Calculated properties

DFT-PBE run on B2NP (space group P-4m2, no. 115), +1.5% uniaxial strain along [001] finished: volume = 9 Å³ per atom
DFT-PBEsol run on Pt2Mo-type Ni2V finished: volume = 11 Å³ per atom; vs measured: volume = 11.57 Å³/atom (diffraction)
DFT (LDA) run on InSb finished: volume = 33 Å³ per atom; vs measured: volume = 34.12 Å³/atom (diffraction)
PET-OMAD-S (machine-learned potential) run on L10 CuAu (space group P4/mmm, no. 123) finished: volume = 14 Å³ per atom; vs measured: volume = 14.39 Å³/atom (diffraction)
DFT (r2SCAN) run on YSeH (space group P-6m2, no. 187) finished: volume = 17 Å³ per atom
RPBE run on TiNi2Al (space group Fm-3m) finished: volume = 13 Å³ per atom
DFT-PBEsol run on NbZr2CN2 (space group I4mm, no. 107) finished: volume = 12 Å³ per atom
GFN1-xTB (tight binding) run on B4P3N (space group Cm, no. 8) finished: volume = 10 Å³ per atom
GFN1-xTB (tight binding) run on cubic TiC, -1.6% biaxial strain in the (001) plane finished: volume = 10 Å³ per atom; vs measured: unstrained TiC (Fm-3m): volume = 10.13 Å³/atom (diffraction)
DFT (LDA) run on SnNi2Ag (space group Fm-3m, no. 225) finished: volume = 14 Å³ per atom
PET-OMAD-S (machine-learned potential) run on CsI (space group Fm-3m, no. 225) finished: volume = 56 Å³ per atom; vs measured: CsI (Pm-3m): volume = 47.62 Å³/atom (diffraction)
DFT-PBEsol run on delafossite InAgO2, -0.5% biaxial strain in the (0001) plane finished: volume = 14 Å³ per atom; vs measured: unstrained InAgO2 (R-3m): volume = 14.63 Å³/atom (diffraction)